Computed values

Pt₅NiAu₄ in P4/mmm, #123 by DFT (PBEsol) -> magnetic moment 0.15 μ_B/atom
L10 NiFe in P4/mmm, #123 by DFT (PBEsol) -> magnetic moment 1.57 μ_B/atom; vs experiment: NiFe (alloy, Fm-3m): saturation moment per atom = 1.64 μB (magnetic induction)
FeAg₉Zn₂ in P4/mmm, #123, lattice parameters set to FePd₉Zn₂ values by r2SCAN meta-GGA -> magnetic moment 0.26 μ_B/atom
Pb₂Cr₃As₂O₂ in I-4m2, #119, -3% biaxial strain in (001), no Poisson relaxation by HSE06 hybrid DFT -> magnetic moment 0.39 μ_B/atom